Simulation summary

[evGW0] BeAl2O4 (Pnma), on the r2SCAN structure: computed band gap = 10.30 eV; vs expt.: band gap 9.0 eV (single crystal, 300 K, estimate from VUV reflection and luminescence excitation spectra)
[HISS] TlBiS2 (R-3m), on the r2SCAN+rVV10 structure: computed band gap = 1.01 eV; vs expt.: band gap 0.4 eV
[HSE06 hybrid DFT] ZnCo2O4 (Fd-3m), on the r2SCAN+U structure: computed band gap = 3.96 eV; vs expt.: ZnCo2O4 (Fd-3m): optical gap 2.26 eV (film, optical transmission)
[PBE0] Ba3ThSe7 (Imm2), geometry optimized at the r²SCAN+rVV10 level: computed band gap = 2.45 eV
[r2SCANh] CsCu2I3 (Cmcm): computed band gap = 3.11 eV
[r2SCANh] Ba2In2Se5 (Pbca), on the r2SCAN+rVV10 structure: computed band gap = 2.48 eV
[vdW-DF3-opt2] dilithium hexafluorozirconate (Li2ZrF6) (P-31m): computed band gap = 6.79 eV
[HSEsol] 1T-HfTe2 (P-3m1): computed band gap = 0.00 eV